| Formula | Symmetry | Case | measured | Method | Remark | Result |
|---|---|---|---|---|---|---|
| InSbSeTe2 | - | nanosheet | - | PBE | doubtful | conduction band minimum below the vacuum level 4.43 eV |
| TiNiGeSi | Pm | +3% strain along the [100] axis, no transverse cell relaxation | - | LDA | - | density of electronic states g(E) within roughly 0.2 eV on either side of the Fermi level 0.604 states/eV per atom |
| L12 MnZn3 | Pm-3m | with the lattice vectors of TiZn3 | - | SevenNet-l3i5 (machine-learned potential) | - | longitudinal sound speed in the polycrystalline material 3.373 km s⁻¹; vt (polycrystal) 1.551 km s⁻¹; elastic Debye temperature θD 210.4 K |
| InGaPAs | P-4m2 | -2.4% biaxial strain in the (110) plane | - | PET-OMat-S (machine-learned potential) | - | frequency of the lowest Γ-point optical mode (negative values denote imaginary frequencies) 53.57 cm-1 |
| RbCrPbO4 | Pnma | - | - | r2SCAN | - | maximum atom-resolved spin moment 0.970 μ_B |
| arsenolamprite (arsenic) | - | - | a = 3.64, b = 11.09, c = 4.46 Å (orthorhombic black-phosphorus type, X-ray diffraction, on the paper's own axes), density = 5.577 g/cm³ (arsenolamprite, calculated from X-ray cell) | PBE+D3(BJ) | - | lattice parameter along the a axis 3.744 Å; b-axis length 10.82 Å; unit cell dimension c 4.292 Å; ρ_calc 5.724 g cm⁻³; mean NN distance 2.484 Å |
| SrCaHf2O6 | Amm2 | - | - | PBEsol | - | electron effective mass 0.64 m0 |
| Ir3HgN | Pm-3m | - | - | PET-OMat-S (machine-learned potential) | - | longitudinal sound speed in the polycrystalline material 3.998 km s⁻¹; vt (polycrystal) 1.536 km s⁻¹; elastic Debye temperature θD 212.9 K |
| HfZr | P-6m2 | - | - | PBEsol | - | average volume per atom 22.1 Å3/atom |
| BaCoSnTe4 | I-4 | - | - | PBE | - | maximum atom-resolved spin moment 1.999 μ_B |
| PbFI | - | sheet | - | r2SCAN | - | conduction band minimum below the vacuum level 4.15 eV |
| K2CoSe2 | Ibam | spins alternating (001) planes | - | RPBE | - | net magnetization 0.00 Bohr magnetons per atom |